Calculated properties

When Sc₂Ge₂O₇ (scandium pyrogermanate) (space group No. 227) is calculated with WC, the computed band-gap energy is 3.70 eV.
When VRh3 (space group Pm-3m) is calculated with MS-B86bl, the DOS near EF (about ±0.4 eV) is 0.632 states/eV per atom.
When Ca2Pt4NiGe3 (space group P-4m2) is calculated with HSE06 hybrid DFT, the DOS near EF (about ±0.4 eV) is 0.446 states/eV per atom.
When Pd7CuAu (space group Cm) is calculated with r2SCAN meta-GGA, the bulk modulus K is 178 GPa.
When In_Ge⁰ in Sr₃AuIn₃Ge₂ (strontium gold indium germanide) (space group No. 157) (vs. pure elements, 27 atoms/cell) is calculated with DFT-LDA (remark: doubtful: it includes the strain energy of another functional's geometry), the defect formation energy is 0.54 eV.
When the (11-20) surface of SrCa2N2 (space group P-3m1) (11.8 Å film) is calculated with r2SCAN meta-GGA, the computed band-gap energy is 0.98 eV.
In the lab, bulk SrSnO3 (Pnma) shows an optical gap of 4.1 eV (roughly, an indirect gap, at an unstated temperature). We ran r2SCAN meta-GGA on the (1 1 0) surface of SrSnO₃ (strontium stannate) (space group No. 63) (film thickness 9.2 Å) and found that its computed band-gap energy is 2.36 eV.
We ran HSE06 hybrid DFT on the (0 1 0) surface of Rb₄Au₂O (rubidium gold oxide) (space group No. 12) (film thickness 4.3 Å) and found that its surface energy is 0.11 J/m².
We ran rVV10 on a sheet of Bi₃S₄ (bismuth sulfide) (space group No. 166) (1 monolayer) and found that its computed band-gap energy is 0.00 eV.
We ran PBEsol+DMFT on Zn substituting for Bi in Bi2Fe4O9 (space group Pbam) (1 in 4) (remark: not the ground state) and found that its largest persistent d-electron local moment in the paramagnet is 4.632 μ_B and its max. d-shell μ_inst is 4.671 μ_B.
When the intermetallic RhPt (1 1 0) surface (space group No. 129) (film thickness 7.7 Å) is calculated with r2SCAN+SOC, the DOS near EF (about ±0.2 eV) is 1.548 states/eV per atom.
We ran MS2 on Ba₄Te₃Se (space group No. 229) (remark: doubtful: it includes the strain energy of another functional's geometry) and found that its heat of formation is -1.79 eV atom⁻¹.
We ran HSE06 hybrid DFT on Br_O in spinel nickel germanate (1 out of 16) (remark: doubtful: it includes the strain energy of another functional's geometry) and found that its energy of substitution is 5.43 eV.
When a neutral H interstitial in ZnBi2MnO6 (space group R3) (30-atom cell) is calculated with HSE06 hybrid DFT, the maximum host-atom displacement is 0.474 Å.
We ran r2SCAN meta-GGA on the intermetallic TaRh₂ (0 1 0) surface (space group No. 65) (film thickness 17.9 Å) and found that its average nearest-neighbor distance is 2.682 Å, its extent of the slab's atomic coordinates along the surface normal is 15.91 Å and its minimum distance between any two atoms is 2.630 Å.
We ran LAK on the (1 0 0) surface of Ca₂MoO₅ (calcium molybdenum oxide) (space group No. 5) (film thickness 4.3 Å) and found that its electron affinity (EA) is 2.27 eV.